Calculated properties

ScPd in Pm-3m by WC -> average DOS within approximately ±0.2 eV of the Fermi level 0.679 states/eV per atom, average Fermi velocity 6.246 10⁵ m/s
orthorhombic AuPdRuV in No. 47 by WC (remark: doubtful) -> average DOS within approximately ±0.2 eV of the Fermi level 0.893 states/eV per atom, average Fermi velocity 2.853 10⁵ m/s, spin polarisation near the Fermi level 55.95 %, maximum site-projected spin moment 1.000 μ_B
tetragonal diniobium nitride in No. 136 by WC -> average DOS within approximately ±0.2 eV of the Fermi level 0.685 states/eV per atom
Y2GeSi2 in Immm by vdW-DF3-opt1 -> average DOS within approximately ±0.2 eV of the Fermi level 0.301 states/eV per atom
hexagonal NbHfCS in No. 187 by DFT-r2SCAN -> average DOS within approximately ±0.2 eV of the Fermi level 0.324 states/eV per atom
Sc2RhPd in P4/mmm by r2SCAN+rVV10 -> average DOS within approximately ±0.2 eV of the Fermi level 0.489 states/eV per atom, average Fermi velocity 5.644 10⁵ m/s
CoPtB2 in Amm2 by rMS-RPBEl -> average DOS within approximately ±0.2 eV of the Fermi level 0.422 states/eV per atom, average Fermi velocity 4.124 10⁵ m/s
orthorhombic NbTaC in No. 69 by WC -> average DOS within approximately ±0.2 eV of the Fermi level 0.463 states/eV per atom
tetragonal Al2Cu2NiPtTi2 in No. 115 by SCAN (remark: doubtful: the average over energy may be far from the value at the Fermi level itself, and can even change the other way) -> average DOS within approximately ±0.2 eV of the Fermi level 0.426 states/eV per atom
ScPdZnSn in F-43m by DFT-PBEsol -> average DOS within approximately ±0.2 eV of the Fermi level 0.441 states/eV per atom, average Fermi velocity 6.284 10⁵ m/s, polycrystalline shear modulus in the Voigt-Reuss-Hill approximation 19.94 GPa, Hill Young's modulus EH 56.32 GPa, C11 111.8 GPa, C12 104.3 GPa
cubic MnCrNb2 in No. 225, at the lattice parameters of Nb2CrRu by PBEsol+SOC -> average DOS within approximately ±0.2 eV of the Fermi level 0.829 states/eV per atom, maximum site-projected spin moment 0.131 μ_B, magnitude of the largest atomic orbital magnetic moment 0.002 μ_B
trigonal NbHf2C3 in No. 164, uniaxial strain ∥ [0001]: +1.6% by DFT-r2SCAN -> average DOS within approximately ±0.2 eV of the Fermi level 0.249 states/eV per atom, strain-induced change in total energy 4.695 meV atom⁻¹, uniaxial stress (+ tensile, − compressive) 7.585 GPa
hexagonal VTa2C in No. 194 by r2SCAN+D3(BJ) -> average DOS within approximately ±0.2 eV of the Fermi level 0.964 states/eV per atom
tetragonal Zn3AuPd2 in No. 123, +1.5% biaxial (001) strain at constant perpendicular cell length by DFT-PBEsol -> average DOS within approximately ±0.2 eV of the Fermi level 0.300 states/eV per atom, strain-induced change in total energy 6.340 meV atom⁻¹, mean in-plane normal stress in the tension-positive convention 4.432 GPa
monoclinic HgZn2AgMg2 in No. 12, under biaxial strain of +0.75% in the (001) plane by BEEF-vdW -> average DOS within approximately ±0.2 eV of the Fermi level 0.300 states/eV per atom, mean in-plane normal stress in the tension-positive convention 0.878 GPa
cubic niobium monoxide in No. 221, at a pressure of 5 GPa by DFT-r2SCAN -> average DOS within approximately ±0.2 eV of the Fermi level 0.334 states/eV per atom, direction-averaged Drude plasma frequency 5.462 eV, direction-averaged ρλ 11.05 10⁻¹⁶ Ω m²
cubic rhenium trioxide, uniaxial strain ∥ [111]: +0.5% by DFT-r2SCAN -> average DOS within approximately ±0.2 eV of the Fermi level 0.216 states/eV per atom, average Fermi velocity 8.854 10⁵ m/s, direction-averaged Drude plasma frequency 5.851 eV, ab-plane unscreened plasma frequency 5.832 eV, c-axis Drude plasma frequency 5.889 eV, direction-averaged ρλ 13.02 10⁻¹⁶ Ω m²; vs experimental value: ReO3 (Pm-3m): plasma energy = 5.5 eV (by Drude analysis of optical data, on a bulk sample); unstrained ReO3 (Pm-3m): plasma energy = 5.5 eV
rhombohedral Au6Nb2Ta in No. 166, at a pressure of 4 GPa by DFT-r2SCAN -> average DOS within approximately ±0.2 eV of the Fermi level 0.268 states/eV per atom
Sc4AsSe3 in Cmmm by DFT (LDA) -> average DOS within approximately ±0.2 eV of the Fermi level 0.463 states/eV per atom
tetragonal Pt2RhSc in No. 123, at the lattice parameters of ScRhAu2 by DFT-r2SCAN -> average DOS within approximately ±0.2 eV of the Fermi level 0.922 states/eV per atom, average Fermi velocity 3.995 10⁵ m/s, direction-averaged Drude plasma frequency 5.555 eV, ab-plane unscreened plasma frequency 5.607 eV, c-axis Drude plasma frequency 5.450 eV, direction-averaged ρλ 7.934 10⁻¹⁶ Ω m²
tetragonal Zn2RhTi3 in No. 99 by HSE03 -> average DOS within approximately ±0.2 eV of the Fermi level 0.476 states/eV per atom
orthorhombic CoIrRuNb in No. 47, at a pressure of 6 GPa by MGGAC -> average DOS within approximately ±0.2 eV of the Fermi level 0.699 states/eV per atom, average Fermi velocity 4.550 10⁵ m/s
orthorhombic NbWVC3 in No. 44 by DFT (LDA) -> average DOS within approximately ±0.2 eV of the Fermi level 0.518 states/eV per atom
LaRhAsO in P4/nmm by DFT-r2SCAN -> average DOS within approximately ±0.2 eV of the Fermi level 0.537 states/eV per atom